Computed values

r2SCAN run on MnCr2Se2S2 [F-43m] finished: highest zone-centre vibrational wavenumber excluding the longitudinal-optical (LO) shift = 346 1/cm, ratio of strongest-line to total infrared intensity (I_max/I_tot) = 65 %, IR intensity of the strongest mode = 1113 km/mol per formula unit, total IR intensity per unit volume = 12.34 km/mol per Å³, frequency ω of the phonon with the highest infrared intensity = 293 1/cm
r2SCAN run on SrFeTeO6 [C2] finished: highest zone-centre vibrational wavenumber excluding the longitudinal-optical (LO) shift = 718 1/cm, ratio of strongest-line to total infrared intensity (I_max/I_tot) = 21 %, IR intensity of the strongest mode = 1465 km/mol per formula unit, total IR intensity per unit volume = 56.13 km/mol per Å³
r2SCAN run on Ba(BF4)F [P21/m] finished: highest zone-centre vibrational wavenumber excluding the longitudinal-optical (LO) shift = 1167 1/cm, wavenumber of the most intense Raman band in the 120–400 cm⁻¹ region = 196 1/cm, Raman efficiency of the most intense line between 120 and 400 cm⁻¹ = 7.2 10⁻⁹ per cm and steradian, Raman area ratio A_peak/A_total (strongest peak within 120–400 cm⁻¹ over full spectrum) = 14 %, total Raman scattering efficiency in the 120–400 cm⁻¹ range (excluding LO modes) = 26.2 10⁻⁹ per cm and steradian
r2SCAN run on double perovskite strontium aluminum niobate finished: highest zone-centre vibrational wavenumber excluding the longitudinal-optical (LO) shift = 849 1/cm, wavenumber of the most intense Raman band in the 700–1400 cm⁻¹ region = 849 1/cm, Raman efficiency of the most intense line between 700 and 1400 cm⁻¹ = 294.3 10⁻⁹ per cm and steradian, Raman area ratio A_peak/A_total (strongest peak within 700–1400 cm⁻¹ over full spectrum) = 51 %, total Raman scattering efficiency in the 700–1400 cm⁻¹ range (excluding LO modes) = 294.3 10⁻⁹ per cm and steradian
r²SCAN+U run on CuInVO5 [P21/c] finished: highest zone-centre vibrational wavenumber excluding the longitudinal-optical (LO) shift = 932 1/cm, ratio of strongest-line to total infrared intensity (I_max/I_tot) = 11 %, IR intensity of the strongest mode = 685 km/mol per formula unit, total IR intensity per unit volume = 64.10 km/mol per Å³, frequency ω of the phonon with the highest infrared intensity = 766 1/cm
r2SCAN run on Sm3GaO6 [Cmc21] finished: highest zone-centre vibrational wavenumber excluding the longitudinal-optical (LO) shift = 661 1/cm, Raman efficiency of the most intense line between 120 and 400 cm⁻¹ = 17.2 10⁻⁹ per cm and steradian, Raman area ratio A_peak/A_total (strongest peak within 120–400 cm⁻¹ over full spectrum) = 5 %, total Raman scattering efficiency in the 120–400 cm⁻¹ range (excluding LO modes) = 166.4 10⁻⁹ per cm and steradian
r2SCAN run on La2MgMnO6 [R-3] finished: highest zone-centre vibrational wavenumber excluding the longitudinal-optical (LO) shift = 725 1/cm, ratio of strongest-line to total infrared intensity (I_max/I_tot) = 24 %, IR intensity of the strongest mode = 2323 km/mol per formula unit, total IR intensity per unit volume = 81.67 km/mol per Å³, frequency ω of the phonon with the highest infrared intensity = 377 1/cm
r2SCAN run on barium metaniobate (BaNb2O6) [Pmma] finished: highest zone-centre vibrational wavenumber excluding the longitudinal-optical (LO) shift = 841 1/cm
r2SCAN run on Ca2AuZn2P3 [P63/mmc] finished: highest zone-centre vibrational wavenumber excluding the longitudinal-optical (LO) shift = 311 1/cm, lowest optical phonon frequency = 33 1/cm, frequency ω for in-phase motion of calcium and its periodic copies = 170.7 1/cm
r²SCAN+U+rVV10 run on Cr3O8 [C2/m] finished: highest zone-centre vibrational wavenumber excluding the longitudinal-optical (LO) shift = 1066 1/cm, ratio of strongest-line to total infrared intensity (I_max/I_tot) = 27 %, IR intensity of the strongest mode = 5354 km/mol per formula unit, total IR intensity per unit volume = 147.36 km/mol per Å³, frequency ω of the phonon with the highest infrared intensity = 706 1/cm
r²SCAN+D4 run on niobium oxytrifluoride (NbOF3) [P212121] finished: highest zone-centre vibrational wavenumber excluding the longitudinal-optical (LO) shift = 989 1/cm, strongest Raman mode frequency = 724 1/cm, area of the dominant Raman line normalised to that of the whole spectrum = 37 %
r²SCAN+rVV10 run on Mg6TiO8 [Fm-3m] finished: highest zone-centre vibrational wavenumber excluding the longitudinal-optical (LO) shift = 672 1/cm, Raman efficiency of the most intense line between 700 and 1400 cm⁻¹ = 0.0 10⁻⁹ per cm and steradian, total Raman scattering efficiency in the 700–1400 cm⁻¹ range (excluding LO modes) = 0.0 10⁻⁹ per cm and steradian
r²SCAN+rVV10 run on DyICl2 [Cmcm] finished: highest zone-centre vibrational wavenumber excluding the longitudinal-optical (LO) shift = 275 1/cm, wavenumber of the most intense Raman band in the 120–400 cm⁻¹ region = 143 1/cm, Raman efficiency of the most intense line between 120 and 400 cm⁻¹ = 322.3 10⁻⁹ per cm and steradian, Raman area ratio A_peak/A_total (strongest peak within 120–400 cm⁻¹ over full spectrum) = 57 %, total Raman scattering efficiency in the 120–400 cm⁻¹ range (excluding LO modes) = 438.3 10⁻⁹ per cm and steradian
r²SCAN+U run on PbCu3Mg3Cd2V6O24 [P1] finished: highest zone-centre vibrational wavenumber excluding the longitudinal-optical (LO) shift = 912 1/cm, ratio of strongest-line to total infrared intensity (I_max/I_tot) = 13 %, IR intensity of the strongest mode = 4127 km/mol per formula unit, total IR intensity per unit volume = 63.96 km/mol per Å³, frequency ω of the phonon with the highest infrared intensity = 747 1/cm
r²SCAN+U run on AgCr(SO4)2 [C2/m] finished: highest zone-centre vibrational wavenumber excluding the longitudinal-optical (LO) shift = 1276 1/cm, ratio of strongest-line to total infrared intensity (I_max/I_tot) = 33 %, IR intensity of the strongest mode = 3274 km/mol per formula unit, total IR intensity per unit volume = 65.97 km/mol per Å³, frequency ω of the phonon with the highest infrared intensity = 972 1/cm
r2SCAN run on calcium metasilicate (CaSiO3) [Pbca] finished: highest zone-centre vibrational wavenumber excluding the longitudinal-optical (LO) shift = 1147 1/cm, strength of the most intense infrared absorption line from 770 to 1250 cm⁻¹, normalised to the whole-spectrum total = 12 %, integrated molar absorption coefficient of the strongest IR line from 770 to 1250 cm⁻¹ = 414 km/mol per formula unit, volume-normalised total infrared band strength in the range 770–1250 cm⁻¹ = 31.85 km/mol per Å³
r2SCAN run on Ca4Nb2O9 [P-3c1] finished: highest zone-centre vibrational wavenumber excluding the longitudinal-optical (LO) shift = 763 1/cm, Raman efficiency of the most intense line between 120 and 400 cm⁻¹ = 61.0 10⁻⁹ per cm and steradian, Raman area ratio A_peak/A_total (strongest peak within 120–400 cm⁻¹ over full spectrum) = 11 %, total Raman scattering efficiency in the 120–400 cm⁻¹ range (excluding LO modes) = 337.3 10⁻⁹ per cm and steradian
rev-vdW-DF2 run on ErAsTe [Pnma] finished: highest zone-centre vibrational wavenumber excluding the longitudinal-optical (LO) shift = 222 1/cm
r2SCAN run on YPtGa5 [P4/mmm] finished: highest zone-centre vibrational wavenumber excluding the longitudinal-optical (LO) shift = 226 1/cm, lowest optical phonon frequency = 80 1/cm, frequency ω for in-phase motion of yttrium and its periodic copies = 153 1/cm
r2SCAN run on n = 2 Ruddlesden–Popper Sr3Ti2O7 finished: highest zone-centre vibrational wavenumber excluding the longitudinal-optical (LO) shift = 689 1/cm, wavenumber of the most intense Raman band in the 120–400 cm⁻¹ region = 180 1/cm, Raman efficiency of the most intense line between 120 and 400 cm⁻¹ = 76.4 10⁻⁹ per cm and steradian, Raman area ratio A_peak/A_total (strongest peak within 120–400 cm⁻¹ over full spectrum) = 17 %, total Raman scattering efficiency in the 120–400 cm⁻¹ range (excluding LO modes) = 150.8 10⁻⁹ per cm and steradian
r2SCAN run on YGa2 [P6/mmm] finished: highest zone-centre vibrational wavenumber excluding the longitudinal-optical (LO) shift = 274 1/cm, lowest optical phonon frequency = 51 1/cm, frequency ω for in-phase motion of yttrium and its periodic copies = 116.9 1/cm
r2SCAN run on Y3Rh [Pnma] finished: highest zone-centre vibrational wavenumber excluding the longitudinal-optical (LO) shift = 178 1/cm, lowest optical phonon frequency = 31 1/cm, frequency ω for in-phase motion of yttrium and its periodic copies = 120.6 1/cm
r2SCAN run on cubic pyrochlore cadmium pyroniobate finished: highest zone-centre vibrational wavenumber excluding the longitudinal-optical (LO) shift = 889 1/cm
r2SCAN run on Ba3Sc4O9 [R-3m] finished: highest zone-centre vibrational wavenumber excluding the longitudinal-optical (LO) shift = 728 1/cm
r²SCAN+rVV10 run on Sr2Sc2Sn2O [I4/mmm] finished: highest zone-centre vibrational wavenumber excluding the longitudinal-optical (LO) shift = 332 1/cm
r²SCAN+U run on MgMnB2O5 [P-1] finished: highest zone-centre vibrational wavenumber excluding the longitudinal-optical (LO) shift = 1467 1/cm, ratio of strongest-line to total infrared intensity (I_max/I_tot) = 27 %, IR intensity of the strongest mode = 1880 km/mol per formula unit, total IR intensity per unit volume = 79.04 km/mol per Å³
r2SCAN run on AgCuAl2Te4 [I-4] finished: highest zone-centre vibrational wavenumber excluding the longitudinal-optical (LO) shift = 320 1/cm, wavenumber of the most intense Raman band in the 120–400 cm⁻¹ region = 131 1/cm, Raman efficiency of the most intense line between 120 and 400 cm⁻¹ = 3662.1 10⁻⁹ per cm and steradian, Raman area ratio A_peak/A_total (strongest peak within 120–400 cm⁻¹ over full spectrum) = 62 %, total Raman scattering efficiency in the 120–400 cm⁻¹ range (excluding LO modes) = 5417.1 10⁻⁹ per cm and steradian
r2SCAN run on CaTi3O7 [Pnma] finished: highest zone-centre vibrational wavenumber excluding the longitudinal-optical (LO) shift = 1033 1/cm, wavenumber of the most intense Raman band in the 120–400 cm⁻¹ region = 390 1/cm, Raman efficiency of the most intense line between 120 and 400 cm⁻¹ = 88.7 10⁻⁹ per cm and steradian, Raman area ratio A_peak/A_total (strongest peak within 120–400 cm⁻¹ over full spectrum) = 8 %, total Raman scattering efficiency in the 120–400 cm⁻¹ range (excluding LO modes) = 458.2 10⁻⁹ per cm and steradian
r²SCAN+U run on strontium copper tellurate (Sr2CuTeO6) [I4/m] finished: highest zone-centre vibrational wavenumber excluding the longitudinal-optical (LO) shift = 730 1/cm, ratio of strongest-line to total infrared intensity (I_max/I_tot) = 30 %, IR intensity of the strongest mode = 2011 km/mol per formula unit, total IR intensity per unit volume = 53.34 km/mol per Å³; vs lab value: highest zone-centre phonon = 750.6 cm⁻¹ (polycrystal, 295 K, Raman)
r2SCAN run on CaCu2As2 [I4/mmm] finished: highest zone-centre vibrational wavenumber excluding the longitudinal-optical (LO) shift = 197 1/cm, lowest optical phonon frequency = -57 1/cm
r²SCAN+rVV10 run on boron subarsenide (B6As) [R-3m] finished: highest zone-centre vibrational wavenumber excluding the longitudinal-optical (LO) shift = 1028 1/cm, wavenumber of the most intense Raman band in the 700–1400 cm⁻¹ region = 981 1/cm, Raman efficiency of the most intense line between 700 and 1400 cm⁻¹ = 452.2 10⁻⁹ per cm and steradian, Raman area ratio A_peak/A_total (strongest peak within 700–1400 cm⁻¹ over full spectrum) = 26 %, total Raman scattering efficiency in the 700–1400 cm⁻¹ range (excluding LO modes) = 1009.0 10⁻⁹ per cm and steradian
r2SCAN run on Ge(TeO3)2 [P21/c] finished: highest zone-centre vibrational wavenumber excluding the longitudinal-optical (LO) shift = 798 1/cm, strength of the most intense infrared absorption line from 770 to 1250 cm⁻¹, normalised to the whole-spectrum total = 1 %, integrated molar absorption coefficient of the strongest IR line from 770 to 1250 cm⁻¹ = 56 km/mol per formula unit, volume-normalised total infrared band strength in the range 770–1250 cm⁻¹ = 0.418 km/mol per Å³, ν of the strongest IR band within 770–1250 cm⁻¹ = 781 1/cm